First-principles data

Calculations on rhombohedral Ba4SiGe (R-3m, no. 166) with GGA-PBEsol yield an elastic constant C44 of 14.51 GPa, a VRH Poisson's ratio of 0.299, a longitudinal acoustic velocity (polycrystalline average) of 2.882 km s⁻¹, a transverse wave speed c_T in a polycrystalline solid of 1.543 km s⁻¹ and a Debye temperature Θ_D from the average sound velocity of 149.8 K.
With PET-OMAD-S (machine-learned potential), we obtain for tetragonal InPd2Zr2Sb (I-42d, no. 122) an elastic constant C44 of 56.88 GPa, a VRH Poisson's ratio of 0.315, a longitudinal acoustic velocity (polycrystalline average) of 4.772 km s⁻¹, a transverse wave speed c_T in a polycrystalline solid of 2.479 km s⁻¹ and a Debye temperature Θ_D from the average sound velocity of 299.8 K.
With PET-OMat-S (machine-learned potential), we obtain for trigonal copper gallium ditelluride (P3m1, no. 156) an elastic constant C44 of 15.99 GPa, a VRH Poisson's ratio of 0.321, a longitudinal acoustic velocity (polycrystalline average) of 3.482 km s⁻¹, a transverse wave speed c_T in a polycrystalline solid of 1.790 km s⁻¹ and a Debye temperature Θ_D from the average sound velocity of 195.5 K. In the lab, CuGaTe2 (I-42d) shows a longitudinal speed of sound of 3.98 km/s (roughly, by ultrasonic pulses) and a transverse speed of sound of 2.115 km/s (polycrystal, ultrasonic pulse-echo). In the lab, CuGaTe2 (chalcopyrite, I-42d) shows a Debye temperature of 183 K.
Calculations on tetragonal CoIr2Ru (I-4m2, no. 119) with PET-OMat-S (machine-learned potential) yield an elastic constant C44 of 221.1 GPa and a VRH Poisson's ratio of 0.233.
Calculations on tetragonal ZnAg2AsS4 (I-4, no. 82) with PET-MAD-S 1.6 (machine-learned potential) yield an elastic constant C44 of 11.29 GPa, a VRH Poisson's ratio of 0.409, a longitudinal acoustic velocity (polycrystalline average) of 3.984 km s⁻¹, a transverse wave speed c_T in a polycrystalline solid of 1.564 km s⁻¹ and a Debye temperature Θ_D from the average sound velocity of 187.7 K.
With GFN1-xTB (tight binding), we obtain for tetragonal Cu3LiCl4 (I-42m, no. 121) an elastic constant C44 of 17.22 GPa, a highest Gamma-point phonon wavenumber of the calculated cell of 335.9 1/cm, a VRH Poisson's ratio of 0.387, a longitudinal acoustic velocity (polycrystalline average) of 4.271 km s⁻¹, a transverse wave speed c_T in a polycrystalline solid of 1.833 km s⁻¹ and a Debye temperature Θ_D from the average sound velocity of 226.6 K.
With PET-OMat-S (machine-learned potential), we obtain for hexagonal InTa4C3 (P63/mmc, no. 194) an elastic constant C44 of 136.8 GPa and a VRH Poisson's ratio of 0.253.
Calculations on trigonal In2CuNi2 (P3m1, no. 156) with SevenNet-0 (machine-learned potential) yield an elastic constant C44 of 28.20 GPa, a VRH Poisson's ratio of 0.387, a longitudinal acoustic velocity (polycrystalline average) of 4.252 km s⁻¹, a transverse wave speed c_T in a polycrystalline solid of 1.824 km s⁻¹ and a Debye temperature Θ_D from the average sound velocity of 243.0 K.
With MACE-MPA-0 (machine-learned potential), we obtain for hexagonal InCuSc (P-62m, no. 189) an elastic constant C44 of 65.11 GPa, a VRH Poisson's ratio of 0.320, a longitudinal acoustic velocity (polycrystalline average) of 4.528 km s⁻¹, a transverse wave speed c_T in a polycrystalline solid of 2.328 km s⁻¹ and a Debye temperature Θ_D from the average sound velocity of 291.3 K.
With r²SCAN, we obtain for KInTe2 (I4/mcm) an elastic constant C44 of 10.11 GPa, a VRH Poisson's ratio of 0.240, a longitudinal acoustic velocity (polycrystalline average) of 2.674 km s⁻¹, a transverse wave speed c_T in a polycrystalline solid of 1.564 km s⁻¹ and a Debye temperature Θ_D from the average sound velocity of 157.5 K.
With PET-OMat-S (machine-learned potential), we obtain for tetragonal AgAuZr6 (I4/mmm, no. 139) an elastic constant C44 of 70.87 GPa, a VRH Poisson's ratio of 0.326, a longitudinal acoustic velocity (polycrystalline average) of 4.328 km s⁻¹, a transverse wave speed c_T in a polycrystalline solid of 2.201 km s⁻¹ and a Debye temperature Θ_D from the average sound velocity of 263.4 K.
Calculations on InGaSeTe (P63mc) with PET-MAD-S 1.6+D3(BJ) (machine-learned potential) yield an elastic constant C44 of 9.10 GPa and a VRH Poisson's ratio of 0.254.
With MACE-MPA-0 (machine-learned potential), we obtain for tetragonal TaHfScO6 (P42nm, no. 102) an elastic constant C44 of 95.97 GPa, a VRH Poisson's ratio of 0.292, a longitudinal acoustic velocity (polycrystalline average) of 6.658 km s⁻¹, a transverse wave speed c_T in a polycrystalline solid of 3.608 km s⁻¹ and a Debye temperature Θ_D from the average sound velocity of 518.2 K.
Calculations on TaNbWMo (P4mm) with MACE-MPA-0 (machine-learned potential) yield an elastic constant C44 of 56.27 GPa, a VRH Poisson's ratio of 0.363, a longitudinal acoustic velocity (polycrystalline average) of 5.348 km s⁻¹, a transverse wave speed c_T in a polycrystalline solid of 2.477 km s⁻¹ and a Debye temperature Θ_D from the average sound velocity of 323.1 K.
Calculations on Y3RhAl3Sn2 (P-62m) with SevenNet-0 (machine-learned potential) yield an elastic constant C44 of 27.66 GPa, a VRH Poisson's ratio of 0.376, a longitudinal acoustic velocity (polycrystalline average) of 4.077 km s⁻¹, a transverse wave speed c_T in a polycrystalline solid of 1.819 km s⁻¹ and a Debye temperature Θ_D from the average sound velocity of 217.9 K.
Calculations on rhombohedral AlZnPdBa (R3m, no. 160) with PET-OMAD-S (machine-learned potential) yield an elastic constant C44 of 13.10 GPa, a VRH Poisson's ratio of 0.319, a longitudinal acoustic velocity (polycrystalline average) of 3.773 km s⁻¹, a transverse wave speed c_T in a polycrystalline solid of 1.947 km s⁻¹ and a Debye temperature Θ_D from the average sound velocity of 224.9 K.